DFT results

compound, symmetry, case, method, remark, result, lab value
LuYSc2O6, Imm2, -, MACE-MPA-0 (machine-learned potential), without LO-TO splitting, maximum zone-center phonon frequency (no LO-TO splitting) 661 cm⁻¹, -
HfSi2O6, C2, -, DFT-PBEsol, -, heat of formation -3.03 eV atom⁻¹, -
In10GaGe, C2, -, DFT-PBE, -, heat of formation 0.06 eV atom⁻¹, -
MgZn2O3, R3, +2.4% biaxial strain in the (0001) plane, HSE06@PBE, -, calculated energy gap 3.24 eV, "MgZn2O3 (alloy, P63mc): band gap 3.99 eV (film, optical transmission)"